Computed values

Compound & Space group & Case & Functional & Remark & Result & lab value \\
\hline
arsenic selenide & C2/m, #12 & -3% uniaxial deformation along [100] & HISS & - & calculated smallest direct gap 1.296 eV & unstrained As2Se3 (phase not stated): smallest direct gap 2.2 eV (single crystal, optical absorption and photoconduction) \\
Cd1 Cl6 Cs1 Rb1 Sn1 & R3, #146 & - & HSE & - & calculated smallest direct gap 3.513 eV & - \\
Ca2 H5 Ir1 & I4mm, #107 & - & DFT-LDA & - & calculated smallest direct gap 0.728 eV & - \\
Al5P3As2 & R3m & - & r²SCAN & - & calculated smallest direct gap 2.720 eV & - \\
FeSi-type RuGe & - & -1% uniaxial deformation along [001] & HSE & doubtful & calculated smallest direct gap 0.638 eV & unstrained RuGe (B20 cubic, P213): band gap 0.15 eV (ceramic, electrical resistivity) \\
hydrogen chloride & Cmc2₁, #36 & P = 1 GPa & HSE06+D3 & - & calculated smallest direct gap 7.379 eV & - \\
wurtzite InP & P63mc & +0.5% uniaxial strain along [1-100] & r²SCAN & - & calculated smallest direct gap 1.081 eV & InP (P63mc): band gap 1.42 eV (nanostructure, 300 K, photoluminescence) \\
Cd1 Cu2 Ge1 Se1 Te3 & Cm, #8 & (001) biaxial strain, ε = +1.5% & HSE & - & calculated smallest direct gap 0.662 eV; energy relative to the unstrained cell 2.379 meV/atom; mean in-plane stress, positive in tension 0.913 GPa & - \\